DFT results

According to MACE-MPA-0 (machine-learned potential), GeSi3O8 (P321) has a volume per atom of 16.8 Å^3/atom. According to GGA-PBEsol, Zn2Na2SiSe (P4mm) (-1.5% isotropic strain within the (001) plane) has a volume per atom of 20.0 Å^3/atom. According to GGA-PBE, CuO2 (Fd-3m) has a volume per atom of 11.8 Å^3/atom. When CuO2 (Fmmm) is measured, the volume is 18.93 Å³/atom (diffraction). According to BLYP, ScMgS2I (I-4m2) (+1.5% biaxial strain in (001), no Poisson relaxation) has a calculated electronic band gap of 1.91 eV. At the PBEsol+D3(BJ)+SOC level, Ga2PAs (Cm) (+0.8% axial strain in the [001] direction) shows a calculated electronic band gap of 0.86 eV. When unstrained Ga2PAs (alloy, F-43m) is measured, the band gap is 2.0 eV (300 K). At the GW (G0W0 from PBE) level, KCsBrI (P4mm) shows a calculated smallest valence-to-conduction band gap at the same k-point of 6.213 eV. According to HSE06@PBE, Hf4ZrSe10 (P-3m1) (+2.4% biaxial strain in the (0001) plane) has a calculated smallest valence-to-conduction band gap at the same k-point of 1.867 eV. According to GGA-PBEsol, Ti2NBr (P-6m2) has a K0 of 147 GPa. According to GGA-PBE, ZrCaO2S (P4/mmm) has a density of 3.685 g cm⁻³, an average nearest-neighbor distance of 2.334 Å, an a of 4.102 Å, a c of 5.232 Å and an average nearest-neighbor distance at the 4-coordinate Zr site of 2.051 Å. At the GGA-PBEsol level, NbTi3O8 (C2/m) (-2.4% biaxial strain in the (001) plane) (remark: doubtful) shows a DOS within ~0.4 eV of EF of 0.331 states/eV per atom. According to MACE-MPA-0 (machine-learned potential), TiHfLaLiO6 (F-43m) has a frequency of the lowest Γ-point optical mode (negative values denote imaginary frequencies) of -225.2 cm^-1. According to HSE06 hybrid DFT, SiSn (R-3m) has a calculated smallest valence-to-conduction band gap at the same k-point of 1.125 eV. According to PET-OMat-S (machine-learned potential), Hf2CN (P4/mmm) has a volume per atom of 12.1 Å^3/atom. According to GGA-PBEsol, Ga4NAs3 (P3m1) has a volume per atom of 19.8 Å^3/atom. At the GFN1-xTB (tight binding) level, Ge5Si (Imm2) (remark: doubtful: the gap is so narrow that the bands may be inverted) shows a direction-averaged hole mass mh (harmonic mean) of 0.063 m0. According to HSE06 hybrid DFT, tetragonal zirconium oxide sulfide (-2.4% isotropic strain within the (110) plane) has a calculated electronic band gap of 1.62 eV.